DFT (PBEsol) predicts that a sheet of Fe2AsCl has a lattice constant a of 3.394 angstrom and a vertical height h between the lowest and highest atoms of 3.416 angstrom.
r2SCAN meta-GGA gives rock-salt holmium bismuthide a ΔEf of -1.18 eV atom⁻¹. Experimentally, it has a formation enthalpy of -224 kJ/mol (powder, 298 K, high-temperature direct synthesis calorimetry).